Simulation summary

Task: estimate the r2SCAN result for LiNbMoO6 (P-421m).
Answer: calculated bandgap 2.45 eV

Q: What does r2SCAN give for MnNi6Al (Fm-3m)?
A: The calculated bandgap is 0.00 eV.

Q: What does HSE06 give for Sr2HfZrO6 (I4/m)?
A: The calculated bandgap is 5.44 eV.

Q: What does HSE06 give for Ba4B2ON4 (C2/m)?
A: The calculated bandgap is 2.08 eV.

Q: What does PBE give for LiAg2Sb (Fm-3m)?
A: The calculated bandgap is 0.00 eV.

Q: What does r2SCANh give for BaGeTeO6 (P312)?
A: The calculated bandgap is 4.96 eV.

Task: estimate the PBE result for K3BO3 (Cmcm).
Answer: calculated bandgap 2.26 eV

Q: What does r2SCAN give for VRuP (Pnma) (spin polarization neglected)?
A: The calculated bandgap is 0.00 eV.

In experiments on LaPdBi (F-43m), the band gap is 0.05 eV (polycrystal, thermal activation of resistivity above room temperature).
Task: estimate the HSE06 result for LaPdBi (P63/mmc).
Answer: calculated bandgap 0.00 eV

Task: estimate the PBE result for Hf3TaIr2Ge2 (Amm2).
Answer: calculated bandgap 0.00 eV

Q: What does r2SCAN+rVV10 give for Tl2GeSiTe4 (I-42m)?
A: The calculated bandgap is 0.00 eV.

Task: estimate the DD-r2SCANH with spin-orbit coupling result for NaTlRe2O8 (I-4).
Answer: calculated bandgap 5.10 eV

Experiment gives Cu2ZnSiS4 (Pmn21) a band gap of 3.04 eV (orthorhombic, wurtzite-derived).
Task: estimate the DD-r2SCANH with spin-orbit coupling result for wurtzite-stannite Cu2ZnSiS4.
Answer: calculated bandgap 2.87 eV

Q: What does r2SCAN+rVV10 give for SrGa3Te4 (P-3m1)?
A: The calculated bandgap is 1.19 eV.

Q: What does r2SCAN give for AuSiP (R3m)?
A: The calculated bandgap is 1.08 eV.

Q: What does r2SCAN give for K2NaIF2 (Pnma)?
A: The calculated bandgap is 3.14 eV.